Computed values

PET-OMat-S (machine-learned potential) run on wurtzite AlAs finished: atomic volume = 23.6 Å³/atom; vs lab value: AlAs (F-43m): volume 22.67 Å³/atom (diffraction)
r2SCAN run on cubic InGa (space group #221) finished: atomic volume = 22.5 Å³/atom